Simulation summary

Au<sub>3</sub>Zn<sub>2</sub>Cu<sub>6</sub> (C2/m, No. 12); PET-OMat-S (machine-learned potential); isotropic shear modulus μ (Hill approximation): 29.54 GPa; isotropic Young's modulus in the Voigt–Reuss–Hill (VRH) scheme: 82.32 GPa; maximum zone-centre phonon frequency ω<sub>max</sub> of the modelled cell: 192.6 cm⁻¹; ΔE<sub>mix</sub> vs. C2/m Au<sub>3</sub>Cu<sub>8</sub> and C2/m Au<sub>3</sub>Zn<sub>8</sub>: -31.13 meV atom⁻¹; Poisson's ratio (Hill): 0.393; longitudinal acoustic velocity (polycrystalline average): 3.755 km/s
TaW3Nb (Fmm2); PET-MAD-S 1.6 (machine-learned potential); isotropic shear modulus μ (Hill approximation): 82.97 GPa; isotropic Young's modulus in the Voigt–Reuss–Hill (VRH) scheme: 217.4 GPa; Poisson's ratio (Hill): 0.310; longitudinal acoustic velocity (polycrystalline average): 4.287 km/s; speed of sound (shear waves, polycrystal): 2.248 km/s; Debye temperature derived from elastic moduli: 292.9 K
TiTaNbRu<sub>3</sub> (P4mm, No. 99); PET-MAD-S 1.6 (machine-learned potential); isotropic shear modulus μ (Hill approximation): 64.57 GPa; isotropic Young's modulus in the Voigt–Reuss–Hill (VRH) scheme: 173.1 GPa; single-crystal elastic constant C11: 259.1 GPa; single-crystal elastic constant C12: 121.2 GPa; single-crystal elastic constant C13: 155.7 GPa; single-crystal elastic constant C33: 241.5 GPa
TiPd<sub>4</sub> (I4/m, No. 87); PET-MAD-S 1.6 (machine-learned potential); isotropic shear modulus μ (Hill approximation): 57.24 GPa; isotropic Young's modulus in the Voigt–Reuss–Hill (VRH) scheme: 153.5 GPa; single-crystal elastic constant C11: 218.2 GPa; single-crystal elastic constant C12: 113.7 GPa; single-crystal elastic constant C13: 143.1 GPa; single-crystal elastic constant C33: 210.3 GPa
rhombohedral PbZrO<sub>3</sub> (R3c, No. 161); r²SCAN; isotropic shear modulus μ (Hill approximation): 55.61 GPa; isotropic Young's modulus in the Voigt–Reuss–Hill (VRH) scheme: 139.2 GPa; single-crystal elastic constant C13: 39.35 GPa; single-crystal elastic constant C44: 45.83 GPa; speed of sound (shear waves, polycrystal): 2.650 km/s; Debye temperature derived from elastic moduli: 359.0 K
In<sub>4</sub>AsP<sub>3</sub>S<sub>4</sub> (Cm, No. 8); MACE-MPA-0 (machine-learned potential); isotropic shear modulus μ (Hill approximation): 22.60 GPa; isotropic Young's modulus in the Voigt–Reuss–Hill (VRH) scheme: 58.57 GPa; maximum zone-centre phonon frequency ω<sub>max</sub> of the modelled cell: 314.6 cm⁻¹; Poisson's ratio (Hill): 0.296; longitudinal acoustic velocity (polycrystalline average): 4.032 km/s; speed of sound (shear waves, polycrystal): 2.171 km/s
Pd<sub>3</sub>Ni<sub>5</sub> (R-3m, No. 166); MACE-MPA-0 (machine-learned potential); isotropic shear modulus μ (Hill approximation): 80.31 GPa; isotropic Young's modulus in the Voigt–Reuss–Hill (VRH) scheme: 211.1 GPa; single-crystal elastic constant C11: 307.6 GPa; single-crystal elastic constant C12: 136.1 GPa; single-crystal elastic constant C13: 118.3 GPa; single-crystal elastic constant C33: 343.8 GPa
zircon (ZrSiO<sub>4</sub>); HSE06; isotropic shear modulus μ (Hill approximation): 107.9 GPa; isotropic Young's modulus in the Voigt–Reuss–Hill (VRH) scheme: 279.7 GPa; single-crystal elastic constant C11: 420.2 GPa; single-crystal elastic constant C12: 66.32 GPa; single-crystal elastic constant C13: 155.9 GPa; single-crystal elastic constant C33: 492.2 GPa; vs observed: shear modulus = 98.5 GPa (zircon, 293 K, resonant ultrasound spectroscopy), Young's modulus = 230 GPa (zircon, 298 K, approximate), C11 = 423 GPa (zircon), C12 = 69.7 GPa (zircon, single crystal, 298 K, nonmetamict), C13 = 149 GPa (zircon, single crystal, 298 K, nonmetamict), C33 = 500.4 GPa (zircon, 293 K, resonant ultrasound spectroscopy)
TlAu3O6 (C2/m); SevenNet-0+D3(BJ) (machine-learned potential); isotropic shear modulus μ (Hill approximation): 20.04 GPa; isotropic Young's modulus in the Voigt–Reuss–Hill (VRH) scheme: 54.59 GPa; Poisson's ratio (Hill): 0.362
ZrFe<sub>2</sub>OsB<sub>2</sub> (Cmmm, No. 65); MACE-MPA-0 (machine-learned potential); isotropic shear modulus μ (Hill approximation): 133.6 GPa; isotropic Young's modulus in the Voigt–Reuss–Hill (VRH) scheme: 338.6 GPa; maximum zone-centre phonon frequency ω<sub>max</sub> of the modelled cell: 702.6 cm⁻¹; Poisson's ratio (Hill): 0.268; longitudinal acoustic velocity (polycrystalline average): 6.453 km/s; speed of sound (shear waves, polycrystal): 3.635 km/s
Ba<sub>4</sub>PI<sub>5</sub> (C2/m, No. 12); PBEsol; isotropic shear modulus μ (Hill approximation): 7.02 GPa; isotropic Young's modulus in the Voigt–Reuss–Hill (VRH) scheme: 17.91 GPa; Poisson's ratio (Hill): 0.276; longitudinal acoustic velocity (polycrystalline average): 2.274 km/s; speed of sound (shear waves, polycrystal): 1.266 km/s
Pt2Cu3 (P42/m); PET-OMAD-S (machine-learned potential); isotropic shear modulus μ (Hill approximation): 55.21 GPa; isotropic Young's modulus in the Voigt–Reuss–Hill (VRH) scheme: 151.2 GPa; single-crystal elastic constant C11: 249.4 GPa; single-crystal elastic constant C12: 156.5 GPa; single-crystal elastic constant C13: 162.8 GPa; single-crystal elastic constant C33: 268.9 GPa
Sr<sub>2</sub>Ag<sub>6</sub>Sn (P-3m1, No. 164); PET-MAD-S 1.6 (machine-learned potential); isotropic shear modulus μ (Hill approximation): 12.01 GPa; isotropic Young's modulus in the Voigt–Reuss–Hill (VRH) scheme: 33.59 GPa; single-crystal elastic constant C11: 70.93 GPa; single-crystal elastic constant C12: 39.57 GPa; single-crystal elastic constant C13: 51.89 GPa; single-crystal elastic constant C33: 75.07 GPa
Sc<sub>3</sub>Rh<sub>2</sub>Pt (P4/mmm, No. 123); SevenNet-0 (machine-learned potential); isotropic shear modulus μ (Hill approximation): 19.34 GPa; isotropic Young's modulus in the Voigt–Reuss–Hill (VRH) scheme: 55.71 GPa; single-crystal elastic constant C11: 172.5 GPa; single-crystal elastic constant C12: 146.8 GPa; single-crystal elastic constant C13: 147.4 GPa; single-crystal elastic constant C33: 168.7 GPa
TiWCo<sub>5</sub>RuAl<sub>4</sub> (Pmmm, No. 47); PET-OMat-S (machine-learned potential); isotropic shear modulus μ (Hill approximation): 75.05 GPa; isotropic Young's modulus in the Voigt–Reuss–Hill (VRH) scheme: 197.5 GPa; maximum zone-centre phonon frequency ω<sub>max</sub> of the modelled cell: 350.2 cm⁻¹; ΔE<sub>mix</sub> vs. Pmmm TiWRu<sub>6</sub>Al<sub>4</sub> and Pmmm TiWCo<sub>6</sub>Al<sub>4</sub>: 25.41 meV atom⁻¹; Poisson's ratio (Hill): 0.316; longitudinal acoustic velocity (polycrystalline average): 5.898 km/s
LaTaO4 (C2/c); MACE-MPA-0+D3(BJ) (machine-learned potential); isotropic shear modulus μ (Hill approximation): 59.29 GPa; isotropic Young's modulus in the Voigt–Reuss–Hill (VRH) scheme: 155.0 GPa; Poisson's ratio (Hill): 0.307; longitudinal acoustic velocity (polycrystalline average): 5.253 km/s; speed of sound (shear waves, polycrystal): 2.773 km/s; Debye temperature derived from elastic moduli: 385.0 K
Ta<sub>2</sub>VIr<sub>3</sub>Rh<sub>3</sub>Co<sub>3</sub> (P-1, No. 2); SevenNet-l3i5 (machine-learned potential); isotropic shear modulus μ (Hill approximation): 90.32 GPa; isotropic Young's modulus in the Voigt–Reuss–Hill (VRH) scheme: 243.0 GPa; maximum zone-centre phonon frequency ω<sub>max</sub> of the modelled cell: 234.5 cm⁻¹; ΔE<sub>mix</sub> vs. Pmmm VIrRhCo and Pmmm TaIrRhCo: 0.923 meV atom⁻¹; Poisson's ratio (Hill): 0.345; longitudinal acoustic velocity (polycrystalline average): 5.098 km/s
Ga<sub>2</sub>TeS (P2/m, No. 10); PET-MAD-S 1.6+D3(BJ) (machine-learned potential); isotropic shear modulus μ (Hill approximation): 13.46 GPa; isotropic Young's modulus in the Voigt–Reuss–Hill (VRH) scheme: 35.28 GPa; Poisson's ratio (Hill): 0.310
Sc2MnC2 (C2/m); PBEsol; isotropic shear modulus μ (Hill approximation): 79.29 GPa; isotropic Young's modulus in the Voigt–Reuss–Hill (VRH) scheme: 201.0 GPa; Poisson's ratio (Hill): 0.268; longitudinal acoustic velocity (polycrystalline average): 7.542 km/s; speed of sound (shear waves, polycrystal): 4.249 km/s; Debye temperature derived from elastic moduli: 602.1 K
SrInAlS<sub>4</sub> (P4/nbm, No. 125); HISS; isotropic shear modulus μ (Hill approximation): 20.94 GPa; isotropic Young's modulus in the Voigt–Reuss–Hill (VRH) scheme: 52.91 GPa; single-crystal elastic constant C11: 60.08 GPa; single-crystal elastic constant C12: 19.50 GPa; single-crystal elastic constant C13: 17.53 GPa; single-crystal elastic constant C33: 119.3 GPa
K<sub>8</sub>Na<sub>3</sub>Tl<sub>13</sub> (R-3m, No. 166); PET-OMat-S (machine-learned potential); isotropic shear modulus μ (Hill approximation): 8.02 GPa; isotropic Young's modulus in the Voigt–Reuss–Hill (VRH) scheme: 20.62 GPa; single-crystal elastic constant C11: 25.66 GPa; single-crystal elastic constant C12: 10.66 GPa; single-crystal elastic constant C13: 11.17 GPa; single-crystal elastic constant C33: 27.37 GPa
Ta2Nb3V2N7 (P3m1); PET-OMAD-S (machine-learned potential); isotropic shear modulus μ (Hill approximation): 207.2 GPa; isotropic Young's modulus in the Voigt–Reuss–Hill (VRH) scheme: 508.0 GPa; single-crystal elastic constant C11: 560.8 GPa; single-crystal elastic constant C12: 168.5 GPa; single-crystal elastic constant C13: 151.7 GPa; single-crystal elastic constant C33: 725.9 GPa
monoclinic RbLi2AcBiSb (#12); HSE06; isotropic shear modulus μ (Hill approximation): 18.95 GPa; isotropic Young's modulus in the Voigt–Reuss–Hill (VRH) scheme: 44.99 GPa; ΔE<sub>mix</sub> vs. P-3m1 RbLi<sub>2</sub>AcBi<sub>2</sub> and P-3m1 RbLi<sub>2</sub>AcSb<sub>2</sub>: 0.809 meV atom⁻¹; Poisson's ratio (Hill): 0.187; longitudinal acoustic velocity (polycrystalline average): 2.980 km/s; speed of sound (shear waves, polycrystal): 1.849 km/s
Ag<sub>5</sub>Au<sub>3</sub> (Pmm2, No. 25); MACE-MPA-0 (machine-learned potential); isotropic shear modulus μ (Hill approximation): 25.75 GPa; isotropic Young's modulus in the Voigt–Reuss–Hill (VRH) scheme: 70.94 GPa; maximum zone-centre phonon frequency ω<sub>max</sub> of the modelled cell: 145.1 cm⁻¹; Poisson's ratio (Hill): 0.378; longitudinal acoustic velocity (polycrystalline average): 3.169 km/s; speed of sound (shear waves, polycrystal): 1.405 km/s
MgY<sub>2</sub>Ni<sub>9</sub> (R3m, No. 160); SevenNet-0 (machine-learned potential); isotropic shear modulus μ (Hill approximation): 50.81 GPa; isotropic Young's modulus in the Voigt–Reuss–Hill (VRH) scheme: 135.7 GPa; single-crystal elastic constant C11: 208.7 GPa; single-crystal elastic constant C12: 106.2 GPa; single-crystal elastic constant C13: 96.44 GPa; single-crystal elastic constant C33: 221.8 GPa
Pt<sub>7</sub>Ag<sub>6</sub> (R-3m, No. 166); EAM (force field); isotropic shear modulus μ (Hill approximation): 33.22 GPa; isotropic Young's modulus in the Voigt–Reuss–Hill (VRH) scheme: 93.03 GPa; single-crystal elastic constant C11: 208.3 GPa; single-crystal elastic constant C12: 138.5 GPa; single-crystal elastic constant C13: 124.2 GPa; single-crystal elastic constant C33: 211.3 GPa
Sc<sub>7</sub>Ga<sub>5</sub>Ge<sub>6</sub>O<sub>30</sub> (P1, No. 1); r²SCAN; isotropic shear modulus μ (Hill approximation): 65.73 GPa; isotropic Young's modulus in the Voigt–Reuss–Hill (VRH) scheme: 173.5 GPa; ΔE<sub>mix</sub> vs. C2/c Sc<sub>2</sub>GeO<sub>5</sub> and C2/c Ga<sub>2</sub>GeO<sub>5</sub>: 25.17 meV atom⁻¹; Poisson's ratio (Hill): 0.320; longitudinal acoustic velocity (polycrystalline average): 7.388 km/s; speed of sound (shear waves, polycrystal): 3.801 km/s
MgFe<sub>2</sub> (P6<sub>3</sub>/mmc, No. 194); EAM (force field); isotropic shear modulus μ (Hill approximation): 56.25 GPa; isotropic Young's modulus in the Voigt–Reuss–Hill (VRH) scheme: 146.8 GPa; single-crystal elastic constant C11: 202.7 GPa; single-crystal elastic constant C12: 88.76 GPa; single-crystal elastic constant C13: 86.26 GPa; single-crystal elastic constant C33: 202.2 GPa
Ga<sub>3</sub>AlB<sub>4</sub>N<sub>8</sub> (P3m1, No. 156); PBEsol; isotropic shear modulus μ (Hill approximation): 137.8 GPa; isotropic Young's modulus in the Voigt–Reuss–Hill (VRH) scheme: 349.0 GPa; single-crystal elastic constant C11: 408.3 GPa; single-crystal elastic constant C12: 172.6 GPa
Ti<sub>2</sub>Cr<sub>2</sub>CN<sub>3</sub> (R-3m, No. 166); MACE-MPA-0 (machine-learned potential); isotropic shear modulus μ (Hill approximation): 149.1 GPa; isotropic Young's modulus in the Voigt–Reuss–Hill (VRH) scheme: 373.4 GPa; single-crystal elastic constant C11: 447.9 GPa; single-crystal elastic constant C12: 170.4 GPa; single-crystal elastic constant C13: 161.3 GPa; single-crystal elastic constant C33: 386.5 GPa
Li<sub>3</sub>Hg<sub>2</sub>In<sub>3</sub>Se<sub>6</sub>S<sub>2</sub> (P1, No. 1); HSE06; isotropic shear modulus μ (Hill approximation): 16.11 GPa; isotropic Young's modulus in the Voigt–Reuss–Hill (VRH) scheme: 42.43 GPa; ΔE<sub>mix</sub> vs. P-4 Li<sub>3</sub>Hg<sub>2</sub>In<sub>3</sub>Se<sub>8</sub> and P-4 Li<sub>3</sub>Hg<sub>2</sub>In<sub>3</sub>S<sub>8</sub>: 2.189 meV atom⁻¹; Poisson's ratio (Hill): 0.317; longitudinal acoustic velocity (polycrystalline average): 3.408 km/s; speed of sound (shear waves, polycrystal): 1.765 km/s
FeCo3Pt (P21/m); PET-OMat-S (machine-learned potential); isotropic shear modulus μ (Hill approximation): 74.06 GPa; isotropic Young's modulus in the Voigt–Reuss–Hill (VRH) scheme: 194.9 GPa; Poisson's ratio (Hill): 0.316; longitudinal acoustic velocity (polycrystalline average): 4.851 km/s; speed of sound (shear waves, polycrystal): 2.516 km/s; Debye temperature derived from elastic moduli: 364.8 K